| compound | symmetry | system | method | remark | result | measured |
|---|---|---|---|---|---|---|
| MgTa2O6 | Pmn21 | substitutional P impurity at the O site (P_O) (site 4 of 4), 1 in 24 | PBEsol | - | unit-cell edge length a 7.609 Å; b lattice parameter 5.523 Å; cell parameter along the c axis 5.141 Å; mean dopant-site bond length (CN = 2) 2.454 Å; atomic volume change ΔΩ/Ω_0 1.872 % | - |
| As2Te3 | - | two-dimensional (2D) nanosheet | HSE06@PBE | - | EA 3.34 eV | - |
| AlGa3Sb4 | P-43m | - | PET-OMAD-S (machine-learned potential) | - | bulk elastic modulus 48 GPa | - |
| GaAlAs2 (11-20) surface | P3m1 | 6.0 Å film | PBE+D4 | - | E_vac − E_VBM 5.36 eV | - |
| AgGaSeTe (11-20) surface | P3m1 | 3.8 Å film | PBE | doubtful: the cells may differ in a second way, such as a distortion that only some of them made, so their differences needn't come from the stated change | E_vac − E_VBM 5.74 eV | - |
| Sn3SSe5 | Cm | two-dimensional (2D) nanosheet, 4 layers | r2SCAN+D3(BJ) | doubtful | m_e* 0.37 m₀ | - |
| Cd2P2O7 | C2/m | neutral O vacancy (V_O) (site 1 of 3), 33-atom cell | PBE | - | mean outward displacement of first-shell atoms from the defect site -0.189 Å; displacement d_max of the most displaced host atom 0.191 Å | - |
| wurtzite HgTe | - | - | r²SCAN | - | unit-cell edge length a 4.644 Å; cell parameter along the c axis 7.629 Å; theoretical density 7.649 g/cc; mean distance to the closest neighbouring atom 2.848 Å; min. internuclear distance 2.848 Å | HgTe (F-43m): density = 8.079 g/cm³ (single crystal, 290 K) |
| hexagonal WC | P-6m2 | under -3% of biaxial strain in the (0001) plane | LDA | - | D(E) averaged from about 0.4 eV below to about 0.4 eV above E_F 0.142 states/eV per atom | - |
| TaMoS2Se2 | P-6m2 | - | r²SCAN | doubtful | D(E) averaged from about 0.4 eV below to about 0.4 eV above E_F 0.374 states/eV per atom | - |
| ZrMo2S6 | Cm | two-dimensional (2D) nanosheet, 1 layer | PBE+D3(BJ) | - | D(E) averaged from about 0.2 eV below to about 0.2 eV above E_F 0.572 states/eV per atom | - |
| NbSe2 | R-3m | two-dimensional (2D) nanosheet, 4 layers | PBE+D3(BJ) | - | D(E) averaged from about 0.2 eV below to about 0.2 eV above E_F 0.591 states/eV per atom | - |
| Sn2S3Se | P3m1 | substitutional N impurity at the S site (N_S) (site 6 of 6), 1 in 18 | PBE0 | doubtful | computed max. energy gap near E_F 1.815 eV; total spin magnetic moment of the cell 1 μB | - |
| Co2NiFe | P4/mmm | - | EAM (force field) | - | shear modulus (VRH average) 56.90 GPa; Hill-averaged Young's modulus 152.7 GPa; maximum phonon frequency at Γ (simulation cell) 309.8 cm-1; mixing energy relative to Ni3Fe and Co3Fe in the Pm-3m structure 0.654 meV atom⁻¹; Hill-averaged Poisson ratio 0.342; polycrystalline longitudinal sound velocity 5.244 km/s | - |
| TaSi2 | P3112 | substitutional Zr impurity at the Ta site (Zr_Ta), 1 in 9 | PBEsol | - | unit-cell edge length a 4.783 Å; cell parameter along the c axis 6.592 Å; mean dopant-site bond length (CN = 10) 2.728 Å; atomic volume change ΔΩ/Ω_0 1.291 % | - |
| CuPt-type Ga2AsSb (11-20) surface | - | 8.3 Å film | PBEsol | - | E_vac − E_VBM 4.76 eV | - |
| NbP2 (100) surface | C2/m | 15.4 Å film | LDA | doubtful: it includes the strain energy of another functional's geometry | γ_surf 2.50 J m⁻² | - |
| Cr2TiS4 | C2/m | - | MACE-MPA-0 (machine-learned potential) | - | ΔH_f -0.91 eV/atom | - |
| SnGeSeTe (11-20) surface | R3m | 6.3 Å film | LDA | - | computed band-gap energy 0.40 eV | - |
| BaFe2PAs | I4mm | (100) surface, 3.8 Å film | PBEsol | doubtful | mean distance to the closest neighbouring atom 2.394 Å; film thickness measured between the outermost atomic centers 3.639 Å; min. internuclear distance 2.145 Å | - |
| hexagonal WO3 (11-20) surface | P6/mmm | 8.6 Å film | PBE | - | EA 6.12 eV | WO3 (P21/c): electron affinity = 6.4 eV |
| Hf2TiC3 | P-3m1 | - | MS2 | - | D(E) averaged from about 0.4 eV below to about 0.4 eV above E_F 0.136 states/eV per atom | - |
| K2RhF6 | P-3m1 | - | PBEsol | - | unit-cell edge length a 5.713 Å; cell parameter along the c axis 4.648 Å; theoretical density 3.730 g/cc; mean distance to the closest neighbouring atom 2.121 Å; min. internuclear distance 1.917 Å | a = 5.74, c = 4.65 Å |
| MnFeB2 | - | (100)-oriented film, about 7 Å thick (on the ordered crystal's own axes), with Os for the outermost Fe | PBEsol | - | computed band-gap energy 0.00 eV | - |
| MgZnO2 | R-3m | (10-10) surface, 4.4 Å film | HSE06@PBE | - | computed smallest direct gap 2.502 eV | MgZnO2 (alloy, P63mc): band gap = 4.5 eV (film) |
| TaNbSi2C4 | P3m1 | neutral Nb on the Si site (Nb_Si) (site 1 of 2), 32-atom cell, from the pure elements | PBE | doubtful: it includes the strain energy of another functional's geometry | defect formation enthalpy ΔH_f 0.51 eV | - |
| MgSiO3 | C2/m | (100) surface, 5.2 Å film | PBEsol | - | mean distance to the closest neighbouring atom 1.768 Å; film thickness measured between the outermost atomic centers 3.921 Å; min. internuclear distance 1.633 Å | - |
| monoclinic CrCl3 | - | - | LDA | - | net spin moment 0.75 μ_B/atom | CrCl3 (R-3): saturation moment per atom = 0.72 μB (in a saturating field, magnetometry) |
| Mg2ZnO3 | P2/m | neutral Mg vacancy (site 1 of 3), 24-atom cell, from the pure elements | SevenNet-l3i5 (machine-learned potential) | - | defect formation enthalpy ΔH_f 7.23 eV | - |
| HfSnS3O | Cm | - | PBE | - | m_h* (harmonic average over directions) 1.004 m₀ | - |
| SnSi4C5 | P3m1 | substitutional In impurity at the Sn site (In_Sn), 1 in 4 | LDA | doubtful: it includes the strain energy of another functional's geometry | substitutional energy 0.81 eV | - |
| Bi2Sb4Se2Te7 | P1 | substitutional Hf impurity at the Bi site (Hf_Bi) (next to 2 Se and 4 Te), 1 in 4 | PW91 | doubtful: it includes the strain energy of another functional's geometry | substitutional energy -1.52 eV | - |